First-principles data

| crystal | space group | case | method | remark | result | measured |
|---|---|---|---|---|---|---|
| CoPt2Cu3 | Pmmm | - | EAM (force field) | - | B0 164 GPa | - |
| Ta4V6PbSi | P-3m1 | - | DFT (LDA) | doubtful: it includes the strain energy of another functional's geometry | ΔEf -0.09 eV atom⁻¹ | - |
| Ru4IrPtNi2Al8 | Fmm2 | - | LAK | - | optical reflectivity at a wavelength of 589 nm 49.66 %; refractive index at 589 nm 2.661; extinction coefficient k at 589 nm 2.783; refractive index at 193 nm 2.318; extinction coefficient k at 193 nm 1.573 | - |
| Mn2Ag2AsS6 | C2/c | - | MACE-MPA-0 (machine-learned potential) | - | cell volume per atom 20.0 Å3/atom | - |
| Ta2SiSeTe | P3m1 | +2% strain applied along the [1-100] axis | rev-vdW-DF2 | - | DOS within ~0.2 eV of EF 0.280 states/eV per atom; strain energy 3.260 meV atom⁻¹; uniaxial normal stress (compression negative) 2.436 GPa | - |
| wurtzite aluminium arsenide | - | ε = +2% along [0001], all other strain components zero | rVV10 | - | me* 0.09 m0 | unstrained AlAs (zinc blende, F-43m): electron mass = 0.71 m_e (density-of-states) |
| dicobalt boride | I4/mcm | - | SevenNet-l3i5 (machine-learned potential) | - | cell volume per atom 8.7 Å3/atom | volume = 8.85 Å³/atom (diffraction) |
| Sr3TiFe2O9 | P4/mmm | +1.6% strain applied along the [110] axis | DFT-PBEsol | - | cell volume per atom 11.3 Å3/atom | - |